Simulation summary

compound; space group; system; theory; remark; result; measured
Mn6InGaC2 (manganese indium gallium carbide); Fm-3m; +2% strain along [001], no Poisson relaxation; PET-OMat-S (machine-learned potential); without LO-TO splitting; top optical phonon 649 cm⁻¹; -
intermetallic Au3Ag2In; P-6m2; applied [11-20]–[0001] shear of +2.25%; r2SCAN; -; "density of states within about 0.2 eV of the Fermi level 0.264 states/eV per atom; energy relative to the unstrained cell 1.091 meV/atom; shear stress 0.722 GPa"; -
ScVO4; P2/c; -2.4% uniaxial strain along [010], other dimensions held; PBEsol; -; theoretical smallest direct gap 2.101 eV; unstrained ScVO4 (I41/amd): optical gap 3.49 eV (77 K, lowest band of the luminescence excitation spectrum)
SnSi3; R3m; +0.8% biaxial strain in the (0001) plane; PBEsol on HSE06 bands+SOC; doubtful; "electron mobility at 300 K (mean over directions) 435.1 cm²/(V s); electron mobility at 300 K (in the strained plane, on average) 492.9 cm²/(V s)"; -
SiO2; Pna21; -; LDA; -; volume 14.4 Å³ per atom; SiO2 (P3221): volume 12.56 Å³/atom (diffraction)
intermetallic LiYPtSn; F-43m; -; rMS-RPBEl; -; energy of formation -0.96 eV per atom; -
cinnabar-type HgTe; -; -; MACE-MPA-0 (machine-learned potential); -; volume 33.4 Å³ per atom; HgTe (F-43m): volume 33.85 Å³/atom (diffraction)
CdSiPAs; I212121; -; PBEsol; -; volume 22.2 Å³ per atom; -
intermetallic Zr3Zn; Pm-3m; -; PET-OMat-S (machine-learned potential); without LO-TO splitting; top optical phonon 182 cm⁻¹; -
tetragonal MoO2; -; -; r2SCAN; -; "density of states within about 0.2 eV of the Fermi level 0.203 states/eV per atom; spin polarisation near the Fermi level 100 %; largest spin moment on one atom 1.364 μB"; -
CsCl-type AlRu; -; -; PBEsol; -; volume 13.2 Å³ per atom; volume 13.39 Å³/atom (diffraction)
CaGeS2; Pm; -; r2SCAN; -; energy of formation -1.33 eV per atom; -
V3Al; Pm-3n; -; MACE-MPA-0 (machine-learned potential); -; lowest optical phonon at the zone centre (negative if imaginary) 74.62 cm⁻¹; -
Sr2MgS3 (strontium magnesium sulfide); P-3m1; -; PET-OMat-S (machine-learned potential); -; "shear modulus (Hill average) 29.48 GPa; Young's modulus (Hill average) 74.88 GPa; elastic constant C11 86.69 GPa; elastic constant C12 39.14 GPa; elastic constant C13 34.82 GPa; elastic constant C33 97.90 GPa"; -
intermetallic TaVGa; Imma; under biaxial strain of -1% in the (100) plane; MACE-MPA-0 (machine-learned potential); -; volume 15.1 Å³ per atom; -
ordered AlP0.25As0.75; Pmm2; using the Ga4PAs3 cell parameters; HLE17; -; theoretical smallest direct gap 2.525 eV; -
Ga5Si (gallium silicide); P-62m; -; r2SCAN; -; "density 5.994 g/cm³; mean distance to the nearest neighbour 2.868 Å; lattice constant a 5.011 Å; lattice constant c 4.799 Å; mean distance from the Ga site to its 12 nearest neighbours 2.910 Å"; -
intermetallic Nb6Cu3Ag; Amm2; under biaxial strain of -0.75% in the (010) plane; r2SCAN; -; "lattice constant a 4.654 Å; lattice constant b 4.718 Å; lattice constant c 14.60 Å; density 8.864 g/cm³; mean distance to the nearest neighbour 2.715 Å; shortest distance from Ag to its first shell of neighbours 2.641 Å"; -
TiRh5; Cmmm; -; HISS; -; volume 13.6 Å³ per atom; -
HfSe (hafnium selenide); P63/mmc; -; LDA; -; energy of formation -1.25 eV per atom; -
SnHgCuNaSSe3; P1; -; PBEsol; -; energy of formation -0.42 eV per atom; -
LiVCoAl; F-43m; -; HSE06; -; "lattice constant a 5.688 Å; density 5.189 g/cm³; mean distance to the nearest neighbour 2.463 Å; shortest distance from Co to its first shell of neighbours 2.463 Å; longest distance from Co to its first shell of neighbours 2.463 Å"; -
Sr2Hf3S8; C2/m; -; r2SCAN; -; "mean electronic relative permittivity 5.628; long-wavelength refractive index (mean over directions) 2.372"; -
CoSi2 (cobalt silicide); I4/mcm; -; AM05; -; density of states within about 0.4 eV of the Fermi level 0.360 states/eV per atom; -